Ga3P2As [P63mc] | HSE06 | calculated minimum direct band gap 1.815 eV
NaK2P [F-43m] | LDA | calculated minimum direct band gap 1.177 eV
BiMgBaF [P4/nmm], biaxial ε∥ = -1%, (001) plane | r2SCAN | calculated minimum direct band gap 1.378 eV [observed: unstrained BiMgBaF (LaOAgS-type (1111) tetragonal, P4/nmm): band gap = 0.9 eV (powder, diffuse reflectance)]
Al3InP2Sb2 [R3m], biaxial ε∥ = +1%, (0001) plane | HSE06 | calculated minimum direct band gap 1.130 eV | energy relative to the unstrained structure 2.251 meV atom⁻¹ | average of the two in-plane principal stresses (tension taken as positive) 1.366 GPa
AlGa2La2As5 [I-4m2] | HSE06 | calculated minimum direct band gap 0.457 eV
AlS [Fmm2] | LDA | calculated minimum direct band gap 2.401 eV
AlBN2 [Pm], +3.6% biaxial strain parallel to (100), zero out-of-plane strain | HSE06 | calculated minimum direct band gap 4.470 eV
BiCdSbTe [R3m], using the CdInSbTe cell parameters | MN15-L (remark: doubtful: the gap is so narrow that the bands may be crossed or inverted) | calculated minimum direct band gap 0.608 eV
LiAuRb2Se2 [C2/m] | DD-r²SCANH | calculated minimum direct band gap 3.893 eV
Ca2CN2F2 [P-3m1] | revTPSS | calculated minimum direct band gap 4.335 eV
zinc-blende InN, +2% [110] uniaxial strain, lateral dimensions fixed | HSE06 | calculated minimum direct band gap 0.375 eV [observed: unstrained InN (zincblende, F-43m): band gap = 0.61 eV (direct)]
SrSnS3 [R-3c], on the lattice of BaSnS3 | r²SCANh+SOC | calculated minimum direct band gap 0.992 eV